DFT results

AsGa2P (P3m1, no. 156), biaxial ε∥ = -3%, (0001) plane; WC+SOC; theoretical smallest direct gap: 0.942 eV [experiment: GaP0.5As0.5 (alloy, F-43m): smallest direct gap 2.04 eV (polycrystal, 1e+17 carriers per cm³, 300 K, electroreflectance)]
SSeSn (P-3m1, no. 164); LDA; theoretical band gap: 0.57 eV [experiment: SSeSn (alloy, P-3m1): band gap 1.59 eV (nanostructure, diffuse reflectance)]
Ge2Si2TaW (C2/m, no. 12), biaxial ε∥ = +3%, (010) plane; GGA-PBEsol; volume: 15.1 Å³ per atom
rock-salt ZnO (Fm-3m); PBE+D3(BJ); energy relative to the wurtzite structure: 102.7 meV/atom
NbSe2, ultrathin sheet; GGA-PBEsol; work function: 5.57 eV
NiS (P4_2/mmc, no. 131); GGA-PBE (remark: without LO-TO splitting); top optical phonon: 408 cm⁻¹ [experiment: NiS (R3m): highest zone-centre phonon 370 cm⁻¹ (Raman)]
YSc2InN4 (I-4m2), -1% biaxial strain in the (001) plane; LDA; theoretical smallest direct gap: 0.563 eV
MoO12W3 (Pmm2, no. 25), biaxial ε∥ = -1.6%, (001) plane; GGA-PBEsol; mean in-plane stress, positive in tension: -6.719 GPa
HfSeTe, sheet; GGA-PBEsol; work function: 4.81 eV
Al4Ni2PtRu (R-3m, no. 166); GGA-PBE; energy of formation: -0.74 eV per atom
LaYAl2O6 (Imm2); r²SCAN; theoretical band gap: 4.67 eV
Bi2O2Te (R3m, no. 160), 4 GPa; HSE06@PBE; theoretical smallest direct gap: 0.735 eV
cubic perovskite Br3KPb; GGA-PBEsol; bulk modulus: 22 GPa
C3Si7 (R3m, no. 160); BLYP; elastic Debye temperature: 707.6 K
Co2NiPt (Cmmm, no. 65), -1.5% uniaxial strain parallel to [001]; GGA-PBEsol; volume: 11.7 Å³ per atom
AsB3 (Cm); rVV10; density of states within about 0.2 eV of the Fermi level: 0.281 states/eV per atom; mean Fermi velocity: 5.292 10⁵ m/s
AlGaO6Sc2 (R3, no. 146); SevenNet-0 (machine-learned potential); lowest optical phonon at the zone centre (negative if imaginary): 187.1 cm⁻¹
α-AlH3; LDA; mean electron mass: 0.31 electron masses
Cd2ZnBr6 (P-3m1); LDA; energy of formation: -1.11 eV per atom
AlN2Sc (C2/m, no. 12), +1.6% biaxial strain parallel to (010), zero out-of-plane strain; B3LYP; theoretical band gap: 2.41 eV
CdFe2O4 (I4_1/amd, no. 141); AM05 (remark: doubtful: it includes the strain energy of another functional's geometry); energy of formation: -1.08 eV per atom [experiment: CdFe2O4 (Fd-3m): formation enthalpy -1065 kJ/mol (298 K)]
Cu2InAlS4 (P-3m1); GGA-PBE; bulk modulus: 67 GPa
MgN4Si2Zn (P2_1, no. 4), -4.5% [001] uniaxial strain, lateral dimensions fixed; HSE06@PBE; theoretical band gap: 5.43 eV
Ga2LiNi (Fm-3m, no. 225); GGA-PBEsol; bulk modulus: 105 GPa